{"compound": "NiCuIn2", "space_group": "P-6m2", "method": "HISS", "atomic volume [Å3/atom]": 17.0}
{"compound": "fluorite-type PtSn2", "space_group": "Fm-3m", "system": "(111) plane strained biaxially by +1.5%", "method": "r²SCAN+SOC", "atomic volume [Å3/atom]": 22.9, "experiment": "unstrained PtSn2 (Fm-3m): volume 22.25 Å³/atom (diffraction)"}
{"compound": "InAlN2", "space_group": "P3m1", "method": "HSE06", "atomic volume [Å3/atom]": 12.9}
{"compound": "cubic perovskite lanthanum aluminate", "method": "PBEsol+D3(BJ)", "atomic volume [Å3/atom]": 10.6, "experiment": "volume 11.08 Å³/atom (diffraction)"}
{"compound": "ScPd6Pb2", "space_group": "P-62m", "method": "PET-MAD-S 1.6 (machine-learned potential)", "atomic volume [Å3/atom]": 17.8}
{"compound": "MgBeGe2P4", "space_group": "I-4", "method": "PET-OMat-S (machine-learned potential)", "atomic volume [Å3/atom]": 20.1}
{"compound": "Pd4Ag2Au", "space_group": "Immm", "method": "r²SCAN-L", "atomic volume [Å3/atom]": 16.3}
{"compound": "HfCu4Zn", "space_group": "F-43m", "method": "r2SCAN", "atomic volume [Å3/atom]": 13.4}
{"compound": "SrCu2O2", "space_group": "I41/amd", "method": "rigid-ion Morse (force field)", "remark": "doubtful: it relaxed to a cell whose proportions differ from the given one's by over 8%", "atomic volume [Å3/atom]": 13.7}
{"compound": "La2MoO6", "space_group": "I-42m", "system": "at 6 GPa", "method": "PBEsol", "atomic volume [Å3/atom]": 15.4, "experiment": "La2MoO6 (I-42m) at ambient pressure: volume 14.85 Å³/atom (diffraction)"}
{"compound": "Cd4Se3Te", "space_group": "Cm", "system": "(100) plane strained biaxially by +1.2%", "method": "vdW-DF-cx", "atomic volume [Å3/atom]": 30.1}
{"compound": "B2Al5As4Bi3", "space_group": "R3m", "method": "PBEsol", "atomic volume [Å3/atom]": 23.6}
{"compound": "MgLa2NiIn", "space_group": "P4/mmm", "method": "r2SCAN", "atomic volume [Å3/atom]": 28.1}
{"compound": "Fe9Al2Zn", "space_group": "P-3m1", "method": "PBEsol", "atomic volume [Å3/atom]": 11.6}
{"compound": "SrSnTeO6", "space_group": "P312", "method": "r2SCAN", "atomic volume [Å3/atom]": 14.6}
{"compound": "fct iron platinum", "system": "at p = 8 GPa", "method": "MEAM (force field)", "atomic volume [Å3/atom]": 12.9, "experiment": "FePt (P4/mmm) at ambient pressure: volume 13.70 Å³/atom (diffraction)"}
{"compound": "Fe6Al2O", "space_group": "Fm-3m", "system": "moments aligned in the same direction", "method": "AM05", "atomic volume [Å3/atom]": 10.6}
{"compound": "alpha-TiPt", "method": "r2SCAN", "atomic volume [Å3/atom]": 15.4, "experiment": "TiPt (Pm-3m): volume 16.26 Å³/atom (diffraction)"}
{"compound": "AuAgCl6", "space_group": "P312", "system": "at p = 1.5 GPa", "method": "PET-MAD-S 1.6+D3(BJ) (machine-learned potential)", "atomic volume [Å3/atom]": 22.3}
{"compound": "TaTi5C4", "space_group": "P3m1", "method": "r2SCAN", "atomic volume [Å3/atom]": 12.4}
{"compound": "Sr4PdAg3", "space_group": "R-3m", "method": "HSE06", "atomic volume [Å3/atom]": 29.8}
{"compound": "Ge2S3H2", "space_group": "R-3", "system": "(0001) plane strained biaxially by +1.5%", "method": "SevenNet-l3i5+D3(BJ) (machine-learned potential)", "remark": "doubtful: it relaxed to a cell whose proportions differ from the given one's by over 8%", "atomic volume [Å3/atom]": 20.1}
{"compound": "Ca2VO4", "space_group": "I4/mmm", "method": "r2SCAN", "atomic volume [Å3/atom]": 11.8}
{"compound": "TaCo2Al", "space_group": "Fm-3m", "method": "MACE-MPA-0 (machine-learned potential)", "atomic volume [Å3/atom]": 12.9}